First-principles data

According to PET-OMAD-S (machine-learned potential), a sheet of SnHgSeTe (remark: doubtful: it relaxed to a cell whose proportions differ from the given one's by over 8%) has a mean in-plane stiffness (2D Young's modulus) of 17.16 N/m.
At the PBEsol+SOC level, CdZn4SeTe4 in R-3m (remark: doubtful) shows an electronic DOS in a window of about ±0.2 eV centered on the Fermi energy of 0.372 states/eV per atom.
At the HSE level, NaInI₂O₆ in Pc (in the NaLiI₂O₆ lattice) shows a computed band-gap energy of 1.7 eV.
According to GGA-PBE, In₃Sb₂As in C222₁ has a V/N of 34 A^3/atom.
At the GGA-PBE level, Rb₃TiF₇ in P4/mbm (+0.5% (001) biaxial strain) shows a V/N of 19 A^3/atom. Experimentally, unstrained Rb3TiF7 (P4/mbm) has a volume of 18.28 Å³/atom (diffraction).
At the r²SCAN level, CdGa2SnO6 in P-6m2 (at 9 GPa) shows a V/N of 12 A^3/atom.
At the GGA-PBEsol level, La₃YFe₄O₁₂ in Im3̄m (in the La₃YAl₄O₁₂ lattice) shows a mean nearest-neighbour (NN) spacing of 2.030 Å and a mean distance between the iron site and the 6 closest atoms of 1.876 Å.
At the GGA-PBEsol level, ordered Ge₀.₂₅Si₀.₇₅O₂ in P4̄m2 (P = 6 GPa) shows a computed direct gap E_g,dir of 4.961 eV.
According to PET-OMat-S (machine-learned potential), Fe₄As in P4̄3m has a formation energy from the elements of 0.7 eV atom⁻¹.
According to PBE+D3(BJ), Ga2SeS in P63mc (-1% uniaxial strain along [1-100]) (remark: doubtful) has a CBM effective mass of 0.42 m₀.
At the GGA-PBEsol level, Zn₃SeTe₂ in Imm2 shows a formation energy from the elements of -0.5 eV atom⁻¹.
According to PBE+D3(BJ), HfSn3S2Se6 in P3m1 has a C33 of 33.74 GPa, a C44 of 10.58 GPa and a VRH Poisson's ratio of 0.243.
At the LDA level, Co₃NiSiPb in P3m1 shows a magnetic moment per atom of 0.1 μ_B/atom.
According to GGA-PBE, Ga₃ScO₆ in Cm has a CBM effective mass of 0.29 m₀.
At the WC level, Be12Zr in I4/mmm shows an electronic DOS in a window of about ±0.4 eV centered on the Fermi energy of 0.188 states/eV per atom.
According to GGA-PBE, In2PAs in P-4m2 (remark: doubtful: the gap is so narrow that the bands may be crossed or inverted) has a computed band-gap energy of 0.1 eV.